We ran GGA-PBEsol on IrNiSi2 in Pmc21 and found that its formation energy is -0.66 eV per atom.
We ran r2SCAN meta-GGA on ordered In$_{0.4}$Ga$_{0.4}$Al$_{0.2}$As in I$\bar{4}$m2 and found that its volume is 24.9 Å³ per atom.
When TiNiCoAl in F$\bar{4}$3m is calculated with r2SCAN meta-GGA, the mean distance from the Ni site to its 8 nearest neighbours is 2.517 Å.
When Sr$_2$Au in I4/mmm is calculated with DFT-LDA, the formation energy is -0.54 eV per atom.
We ran SCAN+rVV10 on MgCu₂SiTe₄ in I4̄2m, no. 121 and found that its formation energy is -0.28 eV per atom.
When LuO$_3$ in Cmcm is calculated with r2SCAN meta-GGA, the volume is 11.2 Å³ per atom.
We ran GGA-PBEsol on V$_2$Pt$_3$ in I4/mmm and found that its bulk modulus is 269 GPa.
When ordered Cd$_{0.5}$Zn$_{1.5}$GeO$_4$ in R$\bar{3}$m is calculated with r2SCAN meta-GGA, the hole mass (harmonic mean over directions) is 1.300 m_e.
When ordered Zr$_{0.5}$Ti$_{0.5}$PtSi in P$\bar{4}$m2 is calculated with DFT-LDA, the elastic constant C13 is 144.7 GPa, the elastic constant C33 is 252.6 GPa, the elastic constant C44 is 87.22 GPa, the Poisson's ratio (Hill average) is 0.323, the longitudinal speed of sound in a polycrystal is 5.439 km/s and the transverse speed of sound in a polycrystal is 2.784 km/s.
When ScIn$_2$ in P6/mmm is calculated with GGA-PBEsol, the formation energy is -0.35 eV per atom.
We ran GGA-PBEsol on chalcopyrite copper aluminum sulfide (uniaxially strained by +1% along [001]) (remark: without LO-TO splitting) and found that its highest zone-center phonon frequency is 437 cm⁻¹. In experiments on unstrained CuAlS2 (I-42d), the highest zone-centre phonon is 446 cm⁻¹ (single crystal, 300 K, Raman scattering).
When As$_4$SiS$_8$ in F$\bar{4}$3m (at a pressure of 0.5 GPa) is calculated with DD-PBE0, the theoretical smallest direct gap is 2.200 eV.
When SrAl$_2$TiO$_6$ in R$\bar{3}$ (fixed BaAl$_2$TiO$_6$ cell) is calculated with DD-r2SCANH, the theoretical band gap is 6.68 eV.
We ran WC on Ca$_2$SbH in P4/nmm and found that its theoretical smallest direct gap is 1.109 eV.
When SrAlGaB$_2$O$_7$ in R3 is calculated with GGA-PBEsol, the formation energy is -2.63 eV per atom.
We ran r2SCAN meta-GGA on RbKAuP in P2$_1$/m (remark: without LO-TO splitting) and found that its highest zone-center phonon frequency is 312 cm⁻¹.
We ran MACE-MPA-0 (machine-learned potential) on ordered Ta$_{1.5}$Nb$_{0.5}$Ru in Amm2 and found that its transverse speed of sound in a polycrystal is 2.303 km/s and its elastic Debye temperature is 302.9 K.
We ran HSE06 hybrid DFT on LiCuGa$_2$Se$_4$ in I$\bar{4}$ and found that its theoretical band gap is 2.13 eV.
When ZrNb2N3 in P4/nmm is calculated with r2SCAN meta-GGA, the formation energy is -1.39 eV per atom.
We ran r2SCAN+rVV10 on manganese(II) tantalate in C2/m and found that its formation energy is -2.87 eV per atom.
When Rb$_2$AgInI$_4$ in P2/m is calculated with GGA-PBEsol (remark: without LO-TO splitting), the highest zone-center phonon frequency is 100 cm⁻¹.
We ran r2SCAN meta-GGA on ordered Ga$_{0.5}$Al$_{0.5}$N in R$\bar{3}$m (at a pressure of 6 GPa) and found that its volume is 8.6 Å³ per atom.
When 9R-barium ruthenium trioxide (uniaxially strained by -1.6% along [0001]) is calculated with GGA-PBEsol (remark: without LO-TO splitting), the highest zone-center phonon frequency is 695 cm⁻¹. As measured, unstrained BaRuO3 (9-layer polytype, R-3m) has a highest zone-centre phonon of 625 cm⁻¹ (single crystal, 300 K, Raman scattering).
We ran r2SCAN meta-GGA on GaAl$_5$P$_6$ in C222 (remark: without LO-TO splitting) and found that its highest zone-center phonon frequency is 460 cm⁻¹.